First-principles data

Al2NP (space group P-6m2) was studied in HSE06 hybrid DFT, where its computed min. direct gap equals 1.813 eV.
ordered In0.5Ga0.5N (space group P3m1) was studied in r²SCANh, where its computed min. direct gap equals 1.329 eV. In experiments on In0.5Ga0.5N (alloy, wurtzite, P63mc), the band gap is 1.75 eV (film, 295 K, optical absorption).
Within DFT-LDA, Y2ScAlO6 (space group P-6m2) ((0001) plane strained biaxially by +1%, remaining dimensions unchanged) is found to have a computed min. direct gap of 3.070 eV.
Within HSE06 hybrid DFT, ordered Mg0.25Zn0.75Se (space group P3m1) ((0001) biaxial strain, ε = +4.5%) is found to have a computed min. direct gap of 2.034 eV.
Within r2SCAN meta-GGA, RbAu (space group Pm-3m) is found to have a computed min. direct gap of 2.133 eV.
Within revPBE+D3, hexagonal ZnS ((10-10) biaxial strain, ε = +2%) is found to have a computed min. direct gap of 2.375 eV. Experimentally, unstrained ZnS (2H, P63mc) has a band gap of 3.91 eV (2 K, gap at Gamma).
GeBr4 (space group P2_1/c) (P = 2 GPa) was studied in HSE06@PBE, where its computed min. direct gap equals 4.046 eV.
Within DFT (PBEsol), wurtzite SiC is found to have a computed min. direct gap of 3.859 eV. Measurements on SiC (cubic, F-43m) find a smallest direct gap of 6.0 eV (300 K).
Sc2Ti2O7 (space group C2/m) (uniaxial ε_[100] = +1.5%, ε⊥ = 0) was studied in AM05, where its computed min. direct gap equals 3.896 eV.
Within revPBE+D3(BJ), MgCdZnO3 (space group P3m1) is found to have a computed min. direct gap of 0.166 eV.
Within DFT (PBEsol), rock-salt YbSe (space group Fm-3m) (+2% biaxial strain in the (001) plane) (remark: 4f levels left out) is found to have a computed min. direct gap of 2.592 eV.
B1 CsBr was studied in HSE06@PBE, where its computed min. direct gap equals 5.572 eV. As measured, CsBr (Pm-3m) has a band gap of 7.3 eV.
cubic Li3Bi was studied in GW (G0W0 from PBE), where its computed min. direct gap equals 1.873 eV.
RbHClF (space group Ima2) was studied in mBJ, where its computed min. direct gap equals 8.779 eV.
Within PBE+D3(BJ), Rb3LiGe4 (space group Pnma) is found to have a computed min. direct gap of 0.948 eV.
Within PBE0@PBE, ordered Hf0.25Zr0.75Se2 (space group P-4m2) (remark: doubtful: the step to a band edge, which was taken from another method's bands, may not hold here) is found to have a computed min. direct gap of 1.899 eV.
Within RPBE, a sheet of HfSeTe (+2.4% biaxial strain in its plane) is found to have a computed min. direct gap of 0.949 eV.
In2GaAlN4 (space group P3m1) was studied in DFT (PBE), where its computed min. direct gap equals 0.531 eV.
Within r2SCAN meta-GGA, ordered In0.75Ga0.25N (space group Cm) is found to have a computed min. direct gap of 0.328 eV.
Within DFT (PBEsol), Cs2SnGeBr6 (space group P4/m) (+1.6% biaxial strain in the (100) plane) is found to have a computed min. direct gap of 0.262 eV. Measurements on unstrained Cs2SnGeBr6 (alloy, Pm-3m) find a band gap of 1.9 eV (diffuse reflectance).
InGaO3 (space group R32) (sheared by +4.5% between the [0001] and [1-100] axes) was studied in DFT (PBE), where its computed min. direct gap equals 1.649 eV. In the lab, unstrained InGaO3 (β-Ga2O3 type, C2/m) shows a band gap of 3.3 eV (approximate).
A 2D sheet of ordered W0.5Mo0.5Se2 was studied in WC, where its computed min. direct gap equals 1.472 eV.
Within HSE06@PBE, CdZn5Te6 (space group C222) is found to have a computed min. direct gap of 1.387 eV.
Within PBE+D3(BJ), AlB3N4 (space group Imm2) is found to have a computed min. direct gap of 2.764 eV.
Within DFT-LDA, AlSb (space group F-43m) is found to have a computed min. direct gap of 1.516 eV. As measured, it has a smallest direct gap of 2.3 eV (300 K).
Within DFT (PBE), baddeleyite-type HfO2 ((010) biaxial strain, ε = -4.5%) is found to have a computed min. direct gap of 4.312 eV. In experiments on unstrained HfO2 (monoclinic, P21/c), the smallest direct gap is 5.61 eV (powder, 300 K, diffuse reflectance).
Within revPBE, a sheet of MoSeTe (-0.75% uniaxial strain in its plane, at right angles to a shortest lattice vector) is found to have a computed min. direct gap of 1.248 eV.
BaSrTi2O6 (space group Cm) was studied in LAK, where its computed min. direct gap equals 2.956 eV. Experimentally, BaSrTi2O6 (alloy, Pm-3m) has a smallest direct gap of 3.96 eV (film, optical transmittance).
Within HSE06 hybrid DFT, Mg2CaHgO4 (space group R3m) (P = 10 GPa) is found to have a computed min. direct gap of 2.955 eV.
Within DFT (PBE), wurtzite AgBr is found to have a computed min. direct gap of 1.429 eV. As measured, AgBr (phase not stated) has a smallest direct gap of 4.44 eV (4.2 K, exciton peak plus binding energy, optical absorption).
ordered RuGe0.25Si0.75 (space group R3) was studied in GW (G0W0 from PBE) (remark: doubtful: the step to a band edge, which was taken from another method's bands, may not hold here), where its computed min. direct gap equals 0.373 eV.
SnPtS4 (space group P3m1) was studied in GW (G0W0 from LDA) (remark: doubtful: the k-points may have missed a band edge, or a crossing of bands), where its computed min. direct gap equals 2.100 eV.